Calculated properties

formula & space group & lab value & theory & volume [Å³/atom] \\
\hline
rubidium arsenide (RbAs) & P2₁2₁2₁ & volume 34.27 Å³/atom (diffraction) & r2SCAN+rVV10 & 34 \\